{"formula": "Ag1 Li3", "sg": "Fm-3m", "xc": "PBE+D3", "N(E) within ~0.2 eV of EF [states/eV per atom]": 0.355, "mean Fermi speed [10⁵ m/s]": 7.815}
{"formula": "L12 Pt3In", "xc": "PBEsol", "remark": "without LO-TO splitting", "maximum zone-center phonon frequency (no LO-TO splitting) [1/cm]": 187}
{"formula": "ordered Ga0.5Al0.5N", "sg": "R3m", "xc": "r2SCAN", "mean atomic volume [Å^3/atom]": 10.9}
{"formula": "Nb1 Se2", "sg": "P63/mmc", "xc": "PBE+D3(BJ)", "mean atomic volume [Å^3/atom]": 21.3, "experimental value": "volume = 21.44 Å³/atom (diffraction)"}
{"formula": "Ba2 Nb1 O6 Y1", "sg": "Fm-3m", "case": "ε_biax = +1% in the (111) plane", "xc": "PBEsol", "frequency of the lowest Γ-point optical mode (negative values denote imaginary frequencies) [1/cm]": -92.31}
{"formula": "Ge2 S5 Sb1 Sc1", "case": "2D form", "xc": "LAK", "remark": "doubtful", "valence band maximum below the vacuum level [eV]": 6.68}
{"formula": "Cr1 Ta1 Te4", "sg": "P2/m", "case": "under uniaxial strain of +2% in the [010] direction", "xc": "LDA", "magnetic moment [μB per atom]": 0.41}
{"formula": "Ge2 Si4 W3", "sg": "Cm", "case": "4 GPa", "xc": "PBE", "mean atomic volume [Å^3/atom]": 14.0}